Computed values

Within GGA-PBEsol, Si7C3Ge4 in R3m is found to have a lattice constant a of 3.560 Å and a lattice constant c of 63.34 Å.
InBP2 in R3m was studied in GGA-PBEsol, where its volume equals 17.9 Å³/atom.
Within SevenNet-l3i5 (machine-learned potential), magnesium zinc cadmium oxide (MgZnCd4O6) in Cm is found to have a bulk modulus of 103 GPa.
Within LAK, indium aluminum phosphide (In4AlP5) in R3m is found to have a theoretical band gap of 2.00 eV. Experiment gives Al0.2In0.8P (P63mc) a band gap of 1.8 eV (nanostructure, 300 K, broad cathodoluminescence peak assigned to the shell).
Ge2CO2 in I-4m2 was studied in PBE+D3(BJ), where its electron effective mass equals 0.28 m_e.
Within vdW-DF-C09, the (010) GeSi2C2Sn surface in Cm (5.1 Å film) is found to have a work function of 4.94 eV.
Within GGA-PBE, a neutral vacant Mo site in A15 Mo3Ga (32-atom cell) is found to have a density of states within about 0.4 eV of the Fermi level of 0.595 states/eV per atom.
Within GGA-PBEsol, iron aluminum indium carbide (Fe6AlInC2) in Fm-3m (remark: doubtful) is found to have a mean distance from Al to its 12 nearest neighbours of 2.659 Å.
Within GGA-PBEsol, the (110) surface plane of rubidium sodium titanium fluoride (RbNaTiF6) in F-43m (12.0 Å film) is found to have an electron affinity of 4.04 eV.
The (100) surface plane of calcium magnesium hydride (CaMgH4) in P21/m (11.5 Å film) was studied in MACE-MPA-0 (machine-learned potential), where its surface energy equals 0.85 J/m2.
The (11-20) surface plane of gray antimony (Sb) (6.6 Å film) was studied in PBE+D4, where its electron affinity equals 4.53 eV.
A neutral N interstitial in yttrium gallium nitride (YGa2N3) in P3m1 (24-atom cell) was studied in r²SCAN, where its net spin moment of the cell equals 1 μB and its largest spin moment on one atom equals 0.303 μB.
Within GGA-PBEsol, a (010)-oriented slab of magnesium zinc oxide (MgZnO2) (about 11 Å thick ({10-10} on the underlying hexagonal axes), with Cu for the outermost Mg) is found to have a mean distance to the nearest neighbour of 1.913 Å, a height between the outermost atoms of 9.242 Å and a distance from a replaced site to the nearest atom of the rest of the film of 1.837 Å.
Within GGA-PBE, GaAlPSb in P3m1 is found to have a lattice constant a of 4.142 Å, a lattice constant c of 6.847 Å, a density of 4.071 g/cm³, a mean distance to the nearest neighbour of 2.473 Å and a shortest distance between two atoms of 2.391 Å.
indium gallium aluminum antimonide (In3GaAlSb5) in R3m was studied in PET-OMat-S (machine-learned potential), where its volume equals 33.9 Å³/atom.
A Si atom occupying a P lattice site (next to 4 Al) in InAlPSb in P-4m2 (1 in 8) was studied in SevenNet-0 (machine-learned potential), where its substitution energy equals 1.36 eV.